First-principles data

## LaSb5O12 (R-3m), +1.5% biaxial strain in the (0001) plane
PET-OMat-S (machine-learned potential) results
volume per atom: 15.0 Å³/atom
observed: unstrained LaSb5O12 (R-3m): volume 13.96 Å³/atom (293 K, diffraction)

## hexagonal Hf5CuSn3 (P6_3/mcm), P = 2 GPa
r2SCAN results
DOS within ~0.4 eV of EF: 0.664 states/eV per atom

## tetragonal PbSn (I-4m2)
PET-MAD-S 1.6 (machine-learned potential) results
volume per atom: 30.3 Å³/atom

## trigonal TaMoS3Se (P3m1), (0001) in-plane biaxial strain of -2%
PBE+D3(BJ) results
unit-cell edge length a: 3.191 angstrom
lattice constant c: 12.26 angstrom
mass density: 6.939 g cm⁻³
nearest-neighbor distance averaged over all atoms: 2.442 angstrom
min. Mo–1NN distance: 2.407 angstrom
maximum first-shell bond length around molybdenum: 2.408 angstrom

## tetragonal tin disulfide (I4/m)
PBEsol results
remark: doubtful: the gap is so narrow that the bands may be inverted
electron band mass: 0.16 m0

## AlSbO4 (P21), at 1.5 GPa
PET-OMat-S (machine-learned potential) results
volume per atom: 18.1 Å³/atom

## tetragonal Li2PbNAs (P4/mmm), (001) biaxial strain, ε∥ = +1%, ε⊥ = 0
WC results
computed band gap: 0.00 eV

## rhombohedral HfSi3O8 (R3m)
PBE results
computed minimum vertical band gap: 4.545 eV

## hexagonal tungsten mononitride (P-6m2)
WC results
DOS within ~0.2 eV of EF: 0.478 states/eV per atom
⟨vF⟩: 7.483 10⁵ m/s

## monoclinic TiTa2NbC4 (C2/m), +2% strain applied along the [100] axis
LDA (VWN) results
DOS within ~0.2 eV of EF: 0.331 states/eV per atom

## orthorhombic TaVS5 (Pmm2), [100]–[010] shear strain: +0.75%
PBE+D3(BJ) results
nearest-neighbor distance averaged over all atoms: 2.237 angstrom
min. Ta–1NN distance: 2.342 angstrom
maximum first-shell bond length around tantalum: 2.395 angstrom

## trigonal ordered Ge0.125Si0.875C (P3m1), -1.5% strain applied along the [0001] axis
r2SCAN results
electron band mass: 0.34 m0

## spinel CdIn2O4 (Fd-3m), +1.6% biaxial strain in the (001) plane
AM05 results
electron band mass: 0.14 m0

## MnFe2Ni9 (P4/mmm)
PET-OMat-S (machine-learned potential) results
E_f: -0.10 eV per atom

## cubic Be2CrCo (Fm-3m)
LDA results
magnetic moment per atom: 0.54 μB/atom

## Pd3Au3Sn2 (Pmm2)
SevenNet-l3i5 (machine-learned potential) results
bulk modulus B0: 114 GPa

## YSnGe (Cmcm)
PBE results
computed band gap: 0.00 eV

## T′-lanthanum cuprate (I4/mmm)
optB88-vdW results
remark: doubtful
DOS within ~0.2 eV of EF: 0.167 states/eV per atom

## hexagonal Au2BiSn (P-6m2)
PBEsol results
DOS within ~0.2 eV of EF: 0.451 states/eV per atom
Voigt–Reuss–Hill shear modulus: 21.33 GPa
Young's modulus E in the Hill approximation: 59.29 GPa
second-order elastic constant C11: 108.9 GPa
second-order elastic constant C12: 82.09 GPa
second-order elastic constant C13: 68.34 GPa

## monoclinic ordered PtGe0.25Si0.75 (Pm)
MS2 results
DOS within ~0.2 eV of EF: 0.226 states/eV per atom

## rhombohedral ordered Al0.5Ga0.5F3 (R-3), (0001) biaxial strain, ε∥ = +2.25%, ε⊥ = 0
PBE+D3 results
E_strained − E_unstrained: 2.716 meV atom⁻¹
average in-plane stress (σxx + σyy)/2 (tensile > 0): 1.651 GPa

## tetragonal MnPt5Ni6 (P4/mmm)
MS2 results
magnetic moment per atom: 0.88 μB/atom

## cubic CsRbAgBiCl6 (F-43m)
PBEsol results
E_f: -1.36 eV per atom

## tetragonal tantalum phosphide (I4_1md), -2.4% strain applied along the [100] axis
LDA results
E_strained − E_unstrained: 7.979 meV atom⁻¹
longitudinal stress in uniaxial tension (+) or compression (−): -6.896 GPa